DFT (PBEsol) predicts that RbLi2BiBrCl5 in P1 has a formation energy of -1.57 eV per atom.

DFT (PBEsol) predicts that dititanium nitride in P3̄m1, no. 164 has a formation energy of -1.41 eV per atom. Experiment gives Ti2N (P42/mnm) a formation enthalpy of -397.4 kJ/mol, or -1.373 eV/atom (handbook value quoted as experimental).

DFT (PBEsol) gives La2Sc3In2N7 in R3m a formation energy of -1.12 eV per atom.

rev-vdW-DF2 predicts that TaLaAs₂ in R3̄m, no. 166 has a formation energy of -0.84 eV per atom.

r²SCAN+rVV10 gives In₂TlRbCl₄ in P2/m, no. 10 a formation energy of -1.32 eV per atom.

revTPSS predicts that CaMg3 in P63/mmc has a formation energy of -0.05 eV per atom.

rev-vdW-DF2 gives Ag₃LaSi in I4mm, no. 107 (remark: doubtful: it includes the strain energy of another functional's geometry) a formation energy of -0.24 eV per atom.

DFT-LDA predicts that V2CdCl6 in C2/m (remark: not the ground state; doubtful: it includes the strain energy of another functional's geometry) has a formation energy of -1.18 eV per atom.

hybrid DFT (HSE06) predicts that Al₃Rh₂Ti in Pm, no. 6 has a formation energy of -0.80 eV per atom.

hybrid DFT (HSE06) gives Sr₃AsIBr₂ in P4/mmm, no. 123 a formation energy of -1.94 eV per atom.

PET-OMAD-S (machine-learned potential) gives AgAuZr in I4mm, no. 107 a formation energy of -0.39 eV per atom.

DFT (r2SCAN) gives KGeAs in R3m, no. 160 a formation energy of -0.40 eV per atom.

MS0 gives CoFe₇N₂ in I4/mmm, no. 139 (remark: doubtful: it includes the strain energy of another functional's geometry) a formation energy of -0.02 eV per atom.

HSE06+D3(BJ) gives SbAsSSe₂ in C2/m, no. 12 a formation energy of -0.20 eV per atom.

PET-OMat-S (machine-learned potential) gives Cu₂PbSrAs₂ in P3̄m1, no. 164 a formation energy of -0.41 eV per atom.

DFT (r2SCAN) gives BaSeBr in Immm, no. 71 a formation energy of -2.14 eV per atom.